First-principles data

| crystal | space group | system | experimental value | method | remark | result |
|---|---|---|---|---|---|---|
| Fe2O3 | Pnnm | - | Fe2O3 (hematite (corundum type), R-3c): band gap 2.0 eV (literature experiment) | HSE06 hybrid DFT | - | calculated bandgap 3.84 eV |
| chalcopyrite zinc silicon arsenide | - | - | - | r2SCAN meta-GGA | - | bulk modulus B0 77 GPa |
| BaIrAs2 | C2/m | - | - | r2SCAN meta-GGA | - | bulk modulus B0 81 GPa |
| TiP2O7 (titanium pyrophosphate) | P6_3/m | (10-10) surface | - | G0W0 from r2SCAN, with the vacuum from r2SCAN | the crystal distorts in a learned potential | ionization energy (G0W0) 12.39 eV; EA (G0W0) 6.49 eV |
| Ni2AlO4 | Fd-3m | - | - | r2SCAN meta-GGA | - | calculated bandgap 0.00 eV |
| Nb4O | I4/mmm | (112) surface | - | r2SCAN meta-GGA | - | surface energy γ 2.33 J/m² |
| Na3ScF6 (sodium hexafluoroscandate) | Ia-3 | (111) surface | - | r2SCAN+rVV10 | - | surface energy γ 0.54 J/m² |
| CuUVO6 | P21/c | - | - | r2SCAN meta-GGA | - | formation energy per atom -2.48 eV per atom |